Simulation summary

Formula & Space group & System & Theory & Remark & Result & lab value \\
\hline
rhombohedral In₃GaAlP₅ & #160 & - & vdW-DF & - & hole mass (harmonic mean over directions) 0.213 m_e & - \\
orthorhombic RuPtAgAl₃ & #38 & - & r2SCAN meta-GGA & - & phonon-limited resistivity at 300 K 39.5 μΩ cm & - \\
orthorhombic KNbO₃ & - & -2.4% (001) biaxial strain & DFT (PBEsol) & - & energy relative to the unstrained cell 16.25 meV/atom; mean in-plane stress, positive in tension -8.608 GPa & - \\
cubic LiTiPtAl & #216 & - & RPA@r²SCAN & - & formation energy -0.87 eV/atom & - \\
hexagonal RbAu & #187 & - & DD-r²SCANH & - & computed band gap 3.21 eV & - \\
trigonal InAl₂N₃ & #164 & +0.8% uniaxial strain parallel to [11-20] & PBEsol on HSE06 bands+SOC & - & electron mobility at 300 K (mean over directions) 472.1 cm²/(V s); electron mobility at 300 K (along the stress) 468.9 cm²/(V s); electron mobility at 300 K (across the stress, on average) 473.6 cm²/(V s); hole mobility at 300 K (mean over directions) 53.39 cm²/(V s); hole mobility at 300 K (along the stress) 21.10 cm²/(V s); hole mobility at 300 K (across the stress, on average) 69.53 cm²/(V s) & - \\
L12 ScRh₃ & - & - & DFT (PBEsol) & - & lowest optical phonon at the zone centre (negative if imaginary) 153.3 cm⁻¹ & - \\
hexagonal CdAg₃ & #187 & - & PET-OMat-S (machine-learned potential) & - & volume 18.7 Å³/atom & - \\
trigonal TiSn₃S₃Se₅ & #156 & +1.6% uniaxial deformation along [1-100], cell otherwise fixed & rVV10 & without LO-TO splitting & highest zone-center phonon frequency 300 cm-1 & - \\
rhombohedral KYSSe & #160 & - & MS1 & - & mean electron effective mass 0.59 m_e & - \\
SrCaO2 & R-3m & - & MN15-L & - & computed band gap 3.76 eV & - \\
M-YTaO₄ & - & at 1.5 GPa & MVS & - & computed smallest direct gap 5.095 eV & YTaO4 (C2/c) at ambient pressure: band gap 5.0 eV (transmittance) \\